DFT results

trigonal LaAgOS in P3m1, no. 156, (0001) in-plane biaxial strain of +1.6% | PET-OMat-S (machine-learned potential) | softest optical mode frequency at q = 0 (negative if unstable): 29.25 cm^-1
trigonal LaTiSc2O6 in P-3m1, no. 164 | SevenNet-0 (machine-learned potential) (remark: without LO-TO splitting) | highest phonon wavenumber at q = 0 (without LO–TO splitting): 662 cm^-1
tetragonal Co2Si in I4/mmm, no. 139 | PET-OMat-S (machine-learned potential) | atomic volume: 10.7 Å³ per atom; vs measured: Co2Si (Pnma): volume = 10.89 Å³/atom (diffraction)
cubic Cs2RbAgF6 in Fm-3m, no. 225 | WC | atomic volume: 20.5 Å³ per atom
tetragonal TaW3Si8 in I4/mmm, no. 139, ε_[001] = +2%, uniaxial | MACE-MPA-0 (machine-learned potential) | strain energy per atom: 9.826 meV atom⁻¹ | uniaxial stress σ (positive in tension): 11.35 GPa
orthorhombic Ta3VS10 in Amm2, no. 38 | WC (remark: doubtful) | directionally averaged hole effective mass (harmonic mean): 0.749 mₑ
tetragonal SrPbTi2O6 in P4/mmm, no. 123, (001) in-plane biaxial strain of +1% | WC | calculated E_g: 1.85 eV; vs measured: Pb0.5Sr0.5TiO3 (alloy): optical gap = 3.55 eV (film)
cubic AgCuCoAl in F-43m, no. 216, under an applied pressure of 10 GPa | DFT (PBEsol) (remark: doubtful) | net magnetic moment μ: 0.09 Bohr magnetons per atom
tetragonal Ce3ZrO8 in P4/mmm, no. 123 | DFT (PBE) | atomic volume: 13.0 Å³ per atom
CuPt-ordered GaAlAs2 in R3m | DFT (PBE) (remark: doubtful: it includes the strain energy of another functional's geometry) | formation energy: -0.22 eV atom⁻¹
orthorhombic NaYIr5Au5 in Cmm2, no. 35 | DFT (PBEsol) | lattice parameter a: 5.331 Å | b: 9.306 Å | cell parameter along the c axis: 8.871 Å | theoretical density: 15.53 g/cm^3 | average nearest-neighbor distance ⟨d_NN⟩: 2.667 Å
rhombohedral Hf8C5 in R-3m, no. 166, (0001) in-plane biaxial strain of +1% | DFT (r2SCAN) | strain along the (0001) plane normal: -0.535 %